Computed values

BaH(OH) (space group P4/nmm), (101) surface by r2SCAN meta-GGA → ionization energy 4.4 eV
alumotantite (aluminum tantalate), (001) slab by r2SCAN meta-GGA → ionization energy 8.1 eV
Bi3TiNbO9 (space group P21), (10-1) surface by r2SCAN+rVV10 → ionization energy 6.6 eV
chalcopyrite BeGeAs2 (110) surface by r2SCAN+rVV10 → ionization energy 5.3 eV
B2 Ba1 S4 (010) surface (space group Cc) by r2SCAN+rVV10 → ionization energy 5.7 eV
As1 Sb1 Se3 (001) surface (space group Pnma) by r2SCAN+rVV10 → ionization energy 5.4 eV
zinc-blende ZnSe (110) surface (space group F-43m) by r2SCAN meta-GGA → ionization energy 5.9 eV; vs expt.: ionisation energy = 6.82 eV ((110) face)
Cu1 La1 S1 Te1 (11-1) surface (space group P21/c) by r2SCAN meta-GGA → ionization energy 4.7 eV
dehydroxylated pyrophyllite (Al2Si4O11) (space group P-1), (001) surface by r2SCAN+rVV10 → ionization energy 7.3 eV
Hf1 O5 Te1 (11-2) surface (space group C2/c) by r2SCAN+rVV10 → ionization energy 7.2 eV
As1 Cd1 K1 (001) surface (space group P4/nmm) by r2SCAN+rVV10 → ionization energy 1.9 eV
LiRuO3 (space group R3c), (11-20) surface by r2SCAN meta-GGA → ionization energy 6.2 eV